Formula; Symmetry; System; Theory; Remark; top zone-centre optical mode [cm^-1]; experiment
InScO3; R-3c; -; MACE-MPA-0 (machine-learned potential); without LO-TO splitting; 605; -
hexagonal BN; -; -; rev-vdW-DF2; without LO-TO splitting; 1346; highest zone-centre phonon 1367 cm⁻¹ (hexagonal, AA' stacking, infrared spectroscopy)
Mo2CsSe6; Fd-3m; -; SevenNet-0 (machine-learned potential); without LO-TO splitting; 201; -
SnZrSrPbO6; F-43m; -; rVV10; without LO-TO splitting; 792; -
Sn8AuCu; C222; -; GGA-PBE; without LO-TO splitting; 144; -
Au3RbSe2; P-3m1; -0.75% [0001] uniaxial strain; GGA-PBE; without LO-TO splitting; 233; -
FeRuLa2Si2; P-4m2; -; PET-OMat-S (machine-learned potential); without LO-TO splitting; 389; -
CeBaNaPO6; F-43m; -; MACE-MPA-0 (machine-learned potential); without LO-TO splitting; 672; -
Al2BN3; -; freestanding sheet, in-plane ε_xx = ε_yy = -2%; GGA-PBEsol; without LO-TO splitting; 1257; -
HfSnGe2; R3m; -; vdW-DF2; without LO-TO splitting; 195; -
OsMoSe2Te2; P2/m; -; MACE-MPA-0 (machine-learned potential); without LO-TO splitting; 197; -
AlInSb2; P-4m2; -; LDA; without LO-TO splitting; 312; -
MoW2O9; Cmmm; -; PET-OMat-S (machine-learned potential); without LO-TO splitting; 935; -
InTi2C MAX phase; -; -; r²SCAN; without LO-TO splitting; 632; -
Ge2BiSb3Te8; C222; -; PET-MAD-S 1.6 (machine-learned potential); without LO-TO splitting; 152; -
Bi2Al4AsSb; P-42m; -; PET-OMAD-S (machine-learned potential); without LO-TO splitting; 327; -
CuPtV2Sc2; P4/mmm; -; PET-OMat-S (machine-learned potential); without LO-TO splitting; 241; -
NiRu; P4/mmm; -; GGA-PBE; without LO-TO splitting; 234; -
AlN; F-43m; -1% biaxial strain in the (111) plane; GGA-PBE; without LO-TO splitting; 655; AlN (F-43m): highest zone-centre phonon 646 cm⁻¹ (film, infrared spectroscopic ellipsometry)
InPd2Ge; Pmn21; -; PET-OMAD-S (machine-learned potential); without LO-TO splitting; 234; -
GaAs; Fm-3m; on the lattice of InAs; PET-OMAD-S (machine-learned potential); without LO-TO splitting; 30; unstrained GaAs (F-43m): highest zone-centre phonon 268.2 cm⁻¹ (far-infrared ellipsometry)
YBiO4; I41/amd; -; GGA-PBE; without LO-TO splitting; 660; -
GaInPSb; R3m; -; GGA-PBEsol; without LO-TO splitting; 330; -
WCuKN2; P-4m2; -; PET-OMat-S (machine-learned potential); without LO-TO splitting; 485; -